DFT results

N₅Nb₃Ti₂ (space group R3̄m), P = 20 GPa by PBE → volume 9.7 Å³ per atom
Li4NbO4 (space group I4/m), +3% biaxial strain in the (001) plane by PET-OMat-S (machine-learned potential) → volume 11.3 Å³ per atom
Mn₃Ni₃P₂Sb (space group P6̄) by MACE-MPA-0 (machine-learned potential) → volume 12.9 Å³ per atom
O₅TiW (space group Amm2), (001) in-plane biaxial strain of +2.4% by PBE → volume 13.7 Å³ per atom
CrMgO₃ (space group Pm3̄m) by PBE → volume 10.3 Å³ per atom
N₄Si₂Sn (space group Imma) by PET-MAD-S 1.6+D3(BJ) (machine-learned potential) → volume 9.8 Å³ per atom
LiCrS2 (space group P-3m1) by PBEsol → volume 15.3 Å³ per atom [experiment: volume 15.57 Å³/atom (diffraction)]
As₃Ga₄N (space group Cmmm) by MACE-MPA-0 (machine-learned potential) → volume 17.2 Å³ per atom